formula; symmetry; functional; mean atomic volume [Å³ per atom]; experiment
triclinic Ba2Mn3GaGeAs3; P1; r²SCAN; 23.6; -
LiPd2Ga; I4/mmm; r²SCAN; 13.5; -
cubic beryllium arsenide (Be3As2); Ia-3; r²SCAN; 14.9; -
trigonal Li3CaB6C6; P-31m; r²SCAN; 9.5; -
trigonal scandium hafnium nitride (Sc2HfN3); P-3m1; r²SCAN; 11.4; -
cubic Sc2N4Te; Fd-3m; r²SCAN; 12.6; -
cubic Sc2N4S; Fd-3m; r²SCAN; 10.5; -
triclinic Cd2In3GaGe2N8; P1; r²SCAN; 13.8; -
Mo3Al2Ge4; C222; r²SCAN; 15.0; -
orthorhombic ordered GeSe0.5S0.5; Pmc21; r2SCAN+D4; 22.6; -
hexagonal hafnium titanium lead boride (Hf3Ti2PbB8); P-6m2; r²SCAN; 11.1; -
Ag2Hg2GeO4; I222; HSEsol; 15.0; -
tetragonal zinc beryllium nitride (ZnBe2N2); I4/mmm; r2SCANh; 10.0; -
Ca2Sn3O8; R-3m; r²SCAN; 13.9; -
monoclinic Mn7Sb2S10; C2/m; r2SCAN+rVV10; 19.4; -
BeAl2Se4; I-42m; r2SCAN+rVV10; 22.2; -
KYHf3CN4; R3m; r²SCAN; 13.8; -
tetragonal molybdenum silicide (Mo2Si); I4/mcm; r²SCAN; 14.5; -
DyPaNi2B8; I4/mmm; r²SCAN; 10.0; -
trigonal Al2CS; P-3m1; HSE06; 16.6; -
tetragonal sodium thallium telluride (NaTlTe2); I-42d; r2SCAN+rVV10; 38.7; -
rhombohedral iridium aluminum silicide (IrAlSi6); R-3m; r²SCAN; 18.5; -
trigonal SrAs2O6; P-31m; r²SCAN; 12.5; -
Lu2Ge2O7; C2/m; r2SCANh; 13.5; Lu2Ge2O7 (P41212): volume = 12.43 Å³/atom (diffraction)
tetragonal SiSeS; I41/a; r²SCAN; 41.2; -
orthorhombic lithium nickel hydride (Li2Ni2H3); Cmmm; r²SCAN; 7.2; -
NiAs-type manganese monoselenide; P63/mmc; r²SCAN; 19.7; MnSe (P63mc): volume = 24.70 Å³/atom (diffraction)
Tl2Mg3Te4; P-3m1; r2SCAN+rVV10; 33.6; -
trigonal diindium selenide (In2Se); P-3m1; optB86b-vdW; 27.7; -
BaNi2F6; P-31m; r2SCAN+U; 15.2; -
monoclinic germanium(IV) oxide (GeO2); P2/m; HSE06; 9.6; GeO2 (P42/mnm): volume = 9.20 Å³/atom (diffraction)
tetragonal Be7SiN6; P42/nnm; r²SCAN; 7.1; -